Computed values

Zr₃TaC₄ (Pm3̄m) / r2SCAN / calculated band gap Eg 0.0 eV
Zn₂In₂O₅ (R3m) / r2SCAN / modulus of rigidity (G) 48 GPa / modulus of elasticity 130 GPa
Y2MnS4 (Cmc21) / the RPA on the spins' coupling (on r²SCAN+U's orbitals) (remark: too small to rank the orders) / RPA energy difference ΔE = E(AFM) − E(FM) -5 meV per magnetic atom
molybdenum tetraphosphide (C2/c) / r2SCAN / formation energy per atom -0.4 eV atom⁻¹
Fe₄AlGe (C2/m) / r2SCAN / calculated energy gap Eg of the nitrogen-filled host 0.00 eV
bismuth antimonide(0001) surface (R3m) / r²SCAN+rVV10 / surface energy γ 0.4 J/m^2
ZrSeS (P2₁/m) / r²SCAN+rVV10 / calculated band gap Eg 0.9 eV; vs observed: ZrSeS (alloy, P-3m1): band gap = 1.32 eV (optical absorption)
KFe2S3 (Cmcm) / r2SCAN / magnetic moment 0.0 μB/atom